| Compound | Symmetry | System | experiment | Method | Remark | Computed E_gap [eV] |
|---|---|---|---|---|---|---|
| In2S2Se | P-3m1 | - | - | r2SCAN+D3(BJ) | - | 0.0 |
| Ge5C3 | P-43m | - | - | B3LYP | - | 0.5 |
| GaGe | I-4m2 | - | - | DFT (PBEsol) | - | 0.0 |
| SnSiGe2 | Cm | (001) biaxial strain, ε = +2% | - | PBE0 | - | 1.2 |
| SrSiCS | - | atomically thin sheet | - | r2SCAN meta-GGA | - | 0.0 |
| Co3Au | Pm-3m | +1.5% uniaxial strain along [111] | - | DFT (PBE) | - | 0.0 |
| Zn3Pb2SiCl18 | - | atomically thin sheet | - | HSE06@PBE | - | 2.8 |
| W4S5Se3 | Pm | Pm-ordered, unlike-pair fraction 35% | - | r2SCAN0 | - | 2.2 |
| IrCo2 | P-3m1 | -1.2% uniaxial strain along [0001] | - | DFT (PBEsol) | not the ground state | 0.0 |
| InAuSb2 | P-4m2 | - | - | HSE06 hybrid DFT | - | 0.0 |
| TaCrN2 | P4/mmm | - | - | revTPSS | - | 0.0 |
| Ge2Ga2O5 | P-3m1 | - | - | HSE06@PBE | - | 1.4 |
| Mo4S3Se3Te2 | Pm | - | - | PBE+D3(BJ) | - | 0.5 |
| BaZn2B2 | I4/mmm | - | - | DFT (PBE) | - | 0.0 |
| Sr2MnO4 | I4/mmm | - | - | DFT (PBEsol) | doubtful: two programs disagree under PBEsol | 0.6 |
| InGaO3 | Cm | +2% uniaxial deformation along [010], cell otherwise fixed | unstrained InGaO3 (β-Ga2O3 type, C2/m): band gap 3.3 eV (approximate) | DFT (PBE) | - | 1.2 |
| RbCl | Pm-3m | -2.4% biaxial strain in the (110) plane | unstrained RbCl (NaCl type, Fm-3m): band gap 8.2 eV | DFT (PBE) | - | 5.2 |
| VTaO4 | Cmmm | (100) biaxial strain, ε = +0.5% | - | DFT-LDA | - | 0.0 |
| SnSiO4 | Cmmm | at 8 gigapascals | - | DFT (PBEsol) | - | 2.5 |
| B1 PbTe | - | +2% axial strain in the [001] direction | unstrained PbTe (rock salt, Fm-3m): band gap 0.19 eV (4 K, earlier experiment) | GW (G0W0@PBE) | - | 1.2 |
| CoNiAu2Sn4 | P2/m | +2% biaxial strain in the (100) plane | - | LAK | - | 0.0 |
| InAl3O6 | R3 | R3 order with 50% unlike pairs | - | HSE06@PBE | - | 5.5 |
| tetragonal BaTiO3 | - | with the lattice vectors of PbTiO3 | unstrained BaTiO3 (P4mm): band gap 3.2 eV | GW (G0W0@PBE) | - | 3.6 |
| HfZr3O8 | Pmm2 | - | - | HSE06@PBE | - | 6.2 |
| Cu3Au-type PdAu3 | - | +3% axial strain in the [001] direction | - | PBE+SOC | - | 0.0 |
| In4Se3S | P3m1 | - | - | DFT-LDA | - | 0.2 |
| β-quartz GeO2 | - | - | GeO2 (rutile, P42/mnm): band gap 4.68 eV | HSE06@PBE | - | 5.1 |
| GeZrO3 | Pm-3m | - | - | r2SCAN meta-GGA | - | 1.7 |
| TlInTi2S6 | Pmm2 | - | - | r2SCAN meta-GGA | - | 0.3 |
| Si2N2O | Cmc21 | +2% biaxial strain in the (100) plane | - | DFT (PBEsol) | - | 4.7 |
| TaNb3N4 | Pmm2 | - | - | rSCAN | - | 0.0 |
| Hf3ZrC4 | R-3m | -1.5% uniaxial strain along [0001] | - | DFT (PBEsol) | - | 0.0 |